Calculated properties

Task: estimate the MACE-MPA-0 (machine-learned potential) result for Ag4C4N4Te3S (space group Pm) (+1.5% biaxial strain in the (001) plane).
Answer: V/N 26.1 Å3/atom

Q: What does MACE-MPA-0 (machine-learned potential) give for Cu6NAsBi2 (space group Fm-3m)?
A: The V/N is 16.7 Å3/atom.

Q: What does r²SCAN give for YCrCo6 (space group P4/mmm) (remark: doubtful)?
A: The V/N is 12.8 Å3/atom.

Q: What does GGA-PBEsol give for Mn2B (space group I4/mcm) (+1.5% (001) biaxial strain)?
A: The V/N is 8.7 Å3/atom.
Measurements on unstrained Mn2B (I4/mcm) find a volume of 9.29 Å³/atom (diffraction).

Q: What does r²SCAN give for BaSrPbRuO6 (space group F-43m) (remark: not the ground state)?
A: The V/N is 14.6 Å3/atom.

Task: estimate the LDA result for Au2Ag3 (space group I4/mmm).
Answer: V/N 16.4 Å3/atom

Task: estimate the GGA-PBEsol result for 4H-Ag (uniaxial strain ε = +2% along [11-20]).
Answer: V/N 16.7 Å3/atom
In the lab, unstrained Ag (P63/mmc) shows a volume of 18.04 Å³/atom (diffraction).

Q: What does LDA give for Ti2MoGe6 (space group C222) (+1% (001) biaxial strain)?
A: The V/N is 15.1 Å3/atom.